Within HSE06, K3Sc3SeS2Te3 (Cm) (remark: doubtful: it includes the strain energy of another functional's geometry) is found to have an E_mix (ref. KScSeTe and KScSTe, both R3m) of 0.705 meV per atom.

Within EAM (force field), TiAg5 (P4/mmm) is found to have a lowest optical phonon frequency at Γ (imaginary shown as negative) of 55.04 1/cm.

Within GFN1-xTB (tight binding), β-Cu2HgI4 (I-42m) (+1.5% uniaxial strain parallel to [001]) is found to have an E_strained − E_unstrained of 0.507 meV per atom and a longitudinal stress in uniaxial tension (+) or compression (−) of 0.325 GPa.

In the lab, MgZn2O3 (alloy, P63mc) shows a band gap of 3.99 eV (film, optical transmission). MgZn2O3 (I-4m2) (-0.75% isotropic strain within the (110) plane) was studied in HLE17, where its calculated minimum direct energy gap equals 2.970 eV.

Within HISS+SOC, ZnAgCu (I4mm) is found to have an average volume per atom of 14.6 A^3/atom.

In the lab, unstrained Ta2O5 (Amm2) shows a band gap of 4.0 eV (powder, diffuse reflectance). Within LDA, Ta2O5 (Cmmm) (+3.6% [100]/[010] shear strain) is found to have a calculated minimum direct energy gap of 2.835 eV.

Within HLE16, Ba2Al2O5 (I-42m) (remark: doubtful) is found to have a direction-averaged hole mass mh (harmonic mean) of 3.150 m₀.

CsKIn2Pb2 (P4mm) was studied in PBEsol (remark: without LO-TO splitting), where its top zone-centre optical mode equals 126 1/cm.

Within r2SCAN, BaY2S2Se2 (Cccm) is found to have an electron effective mass of 0.66 m₀.

YLuO4 (C2/m) was studied in PBEsol, where its G_VRH equals 66.84 GPa, its Young's modulus (Voigt–Reuss–Hill average) equals 176.4 GPa, its highest phonon frequency at q = 0 for the cell used in the calculation equals 903.6 1/cm, its E_mix (ref. YO2 and LuO2, both C2/m) equals 1.917 meV per atom, its Poisson's ratio (Voigt–Reuss–Hill average) equals 0.320 and its isotropic aggregate VP equals 5.850 km s⁻¹.

Mn2Fe4Al3Sn3 (Imm2) was studied in HSE06, where its average volume per atom equals 18.1 A^3/atom.

AgAl5 (Pmmm) was studied in PBEsol, where its density of states within about 0.2 eV of the Fermi energy equals 0.372 states/eV per atom.

KLaSi2O6 (Fm-3m) was studied in PBEsol, where its formation energy from the elements equals -2.73 eV per atom.

Within HSE06, InAl3Ga2N6 (Cm) (-1.5% isotropic strain within the (001) plane) is found to have a calculated minimum direct energy gap of 3.845 eV.

Within r2SCAN, Ir2CuZn3 (Cmmm) is found to have a density of states within about 0.2 eV of the Fermi energy of 0.176 states/eV per atom.

WCuAl2 (I4/mmm) was studied in PBEsol, where its θD from elastic constants equals 375.9 K.

F (I4/m) (at 2 GPa) was studied in r2SCAN+D3(BJ) (remark: doubtful), where its average volume per atom equals 13.1 A^3/atom.

Within SevenNet-l3i5 (machine-learned potential), YAu (Cmcm) is found to have a lowest optical phonon frequency at Γ (imaginary shown as negative) of 53.98 1/cm.

Hf3ZrO8 (P-4m2) was studied in PBEsol (remark: without LO-TO splitting), where its top zone-centre optical mode equals 659 1/cm.

Within LDA, ZrSnSe4 (P2/m) is found to have an average volume per atom of 24.4 A^3/atom.

Within PBEsol, delafossite-type CuTaN2 (in the NaTaN2 lattice) is found to have a direction-averaged hole mass mh (harmonic mean) of 0.916 m₀.

KBaSb (F-43m) was studied in PBEsol, where its lowest optical phonon frequency at Γ (imaginary shown as negative) equals 94.53 1/cm, its ⟨ε∞⟩ equals 6.249, its isotropically averaged refractive index n(λ → ∞) equals 2.500 and its birefringence (ne − no) equals 0.000.

PbHg4Te5 (Imm2) was studied in PBEsol, where its formation energy from the elements equals -0.12 eV per atom.

Within PBEsol, MgPb2S2Se (Immm) (remark: doubtful) is found to have a static k value of 63.9.

AlIn3O4Cl4 (Fmm2) was studied in HSE06+D3(BJ), where its electron effective mass equals 0.36 m₀.

Within PBEsol, W2Rh2CuAl3 (P4mm) is found to have a bulk resistivity at room temperature of 50.6 μΩ cm.

Within r2SCAN+D3(BJ)-ATM, CdAl4P4Se (R3m) is found to have an electron effective mass of 0.35 m₀.

Within PBEsol, LiCd2GaS4 (I-42m) is found to have a θD from elastic constants of 259.7 K.

Within revTPSS, Ga2Sb2TeS3Se2 (P1) is found to have a calculated energy gap of 1.33 eV.

Sc3GaO (Pm-3m) was studied in r2SCAN+D3(BJ)-ATM, where its formation energy from the elements equals -1.69 eV per atom.

NaZn2GaO4 (I-42m) was studied in WC, where its average volume per atom equals 12.3 A^3/atom.

As measured, MoN (P63mc) has a volume of 10.01 Å³/atom (diffraction). δ1-MoN was studied in OFR2, where its average volume per atom equals 10.0 A^3/atom.